DFT results

LaRhGa₃ (No. 107)
functional: PET-OMAD-S (machine-learned potential)
remark: without LO-TO splitting
highest Γ-point phonon frequency: 237 cm-1

ZrNb₃C₂P₂ (No. 156)
functional: PET-MAD-S 1.6 (machine-learned potential)
ΔHf: -1.01 eV per atom

CdPbSnS₃ (No. 31)
functional: PET-MAD-S 1.6 (machine-learned potential)
mean atomic volume: 24.3 Å^3/atom

Sn₇S₅Se₂ (No. 166), on the lattice of Pb7S5Se2
functional: GGA-PBEsol
calculated band gap: 0.00 eV

BaCd₂Pb₃S₆ (No. 12)
functional: r²SCAN+SOC
mean atomic volume: 25.5 Å^3/atom

HgO (No. 160)
functional: PET-OMAD-S (machine-learned potential)
mean atomic volume: 16.7 Å^3/atom
measured: HgO (Imm2): volume 16.13 Å³/atom (diffraction)

V₂Se₂BrCl (No. 6)
functional: mTASK
largest local magnetic moment (spin contribution): 2.321 μB

Na₂AuCoO₄ (No. 8), +1.5% biaxial strain in the (100) plane, other dimensions held
functional: r²SCAN
net spin moment: 0.00 μ_B/atom

LuGa₂Ge₂ (No. 139), on the lattice of LaGa2Ge2
functional: GGA-PBEsol
ρλ along the c-axis: 22.54 10⁻¹⁶ Ω m²

Li₃ScPd₄ (No. 229)
functional: PET-OMAD-S (machine-learned potential)
mean atomic volume: 14.0 Å^3/atom

Li₄CuNF₂ (No. 71)
functional: LDA
ΔHf: -1.75 eV per atom

Y₄RuAg₃ (No. 123)
functional: HSE06
DOS near EF (about ±0.2 eV): 0.557 states/eV per atom

Sr₂AgCuAs₂ (No. 187)
functional: AM05
ΔHf: -0.75 eV per atom

In₂GaAlSb₃P (No. 1)
functional: GGA-PBEsol
ΔHf: -0.14 eV per atom

CaTlSbBr₂Cl₄ (No. 5), +3% uniaxial strain along [001]
functional: DD-r²SCANH
calculated minimum direct band gap: 4.964 eV

Sc2IrCo (Fm-3m)
functional: SCAN+rVV10
mean atomic volume: 16.0 Å^3/atom